Simulation summary

With a hybrid's calculation of manganese's light (HSE06 ΔSCF on r2SCAN+U's structure, scaled to measurement), we obtain for anhydrite II (anhydrous calcium sulfate) a photon energy of Mn(II) emission of 2.561 eV. With a hybrid's calculation of manganese's light (HSE06 ΔSCF on r2SCAN+U's structure, scaled to measurement), we obtain for TaTi3AlCa5Si5O25 [P-1, no. 2] a photon energy of Mn(II) emission of 1.969 eV. Calculations on sodalite-type C4A3 with a hybrid's calculation of manganese's light (HSE06 ΔSCF on r2SCAN+U's structure, scaled to measurement) yield a photon energy of Mn(II) emission of 2.46 eV. With a hybrid's calculation of manganese's light (HSE06 ΔSCF on r2SCAN+U's structure, scaled to measurement), we obtain for CaMg2N2 [P-3m1] (remark: relaxed in a mixed state, so perhaps too high) a photon energy of Mn(II) emission of 1.568 eV. With a hybrid's calculation of manganese's light (HSE06 ΔSCF on r2SCAN+U's structure, scaled to measurement), we obtain for CaSbS2Br [Pnma] a photon energy of Mn(II) emission of 1.684 eV. Calculations on Al2CaSe2S2 [Fddd, no. 70] with a hybrid's calculation of manganese's light (HSE06 ΔSCF on r2SCAN+U's structure, scaled to measurement) yield a photon energy of Mn(II) emission of 2.03 eV. Calculations on Mg4TeSe3 [R3m] with a hybrid's calculation of manganese's light (HSE06 ΔSCF on r2SCAN+U's structure, scaled to measurement) yield a photon energy of Mn(II) emission of 2.222 eV.